Computed values

[GGA-PBEsol] YTaO₄ (yttrium tantalate) [P4̄m2]: average volume per atom = 11.2 Å^3/atom [experiment: YTaO4 (P2/c): volume = 12.22 Å³/atom (diffraction)]
[SevenNet-l3i5 (machine-learned potential)] LiCuPbN2 [P-4m2], at 8 GPa: average volume per atom = 12.6 Å^3/atom
[MACE-MPA-0+D3(BJ) (machine-learned potential)] InB₃N₃P [Pmm2]: average volume per atom = 12.5 Å^3/atom
[GGA-PBEsol] Ni2BiSb [P-6m2]: average volume per atom = 17.9 Å^3/atom
[PET-MAD-S 1.6 (machine-learned potential)] NbMo3N4 [P-6m2], P-6m2 order with 12% unlike pairs: average volume per atom = 10.2 Å^3/atom
[GGA-PBE] In2Al2As2SbP [Pm], +2% biaxial strain in the (100) plane: average volume per atom = 27.7 Å^3/atom
[GFN1-xTB (tight binding)] Ga4P2AsSb [Amm2], +3% uniaxial strain along [100]: average volume per atom = 24.6 Å^3/atom
[BLYP] CaAgNiP2 [I-4m2]: average volume per atom = 17.8 Å^3/atom